DFT results

| Crystal | Space group | Case | measured | Theory | Remark | Result |
|---|---|---|---|---|---|---|
| Ti5C2N3 | #12 | substitutional boron impurity at the nitrogen site (B_N) (site 1 of 2), 16.7% B doping | - | DFT (PBE) | - | N(E) within ~0.4 eV of EF 0.308 states/eV per atom |
| Nb2CN | R-3m | (10-10) surface, 4.5 Å film | - | DFT (PBEsol) | - | average nearest-neighbor distance ⟨dNN⟩ 2.026 Å; z_max − z_min of the slab's atomic positions 3.542 Å; closest atom–atom distance 1.975 Å |
| ReWTa2S8 | #25 | - | - | PBE+D3(BJ) | - | unit cell dimension a 3.206 Å; unit cell dimension b 12.00 Å; c-axis lattice parameter 5.560 Å |
| Bi2Mg2Ba | #164 | - | a = 4.86, c = 8.22 Å (diffraction) | DFT (PBEsol) | - | unit cell dimension a 4.852 Å; c-axis lattice parameter 8.163 Å |
| MoTaS2Te2 | #187 | neutral tellurium vacancy (V_Te), relative to the pure elements, supercell of 24 atoms | - | r2SCAN meta-GGA | doubtful: it includes the strain energy of another functional's geometry | defect formation enthalpy ΔHf 0.25 eV |
| Ni3CuAl4 | P4/mmm | Pt substituting for Ni (site 2 of 3), 1 in 12 | - | DFT (PBE) | - | N(E) within ~0.4 eV of EF 0.321 states/eV per atom |
| NiW3 | #221 | (111) surface, film 11.2 angstroms in thickness | - | DFT (PBE) | - | N(E) within ~0.2 eV of EF 0.951 states/eV per atom |
| BiTeCl (bismuth tellurium chloride) | #186 | sheet, 3 layers thick | - | HSE06@PBE | doubtful: the step to a band edge, which was taken from another method's bands, may not hold here | electron affinity (EA) 6.21 eV |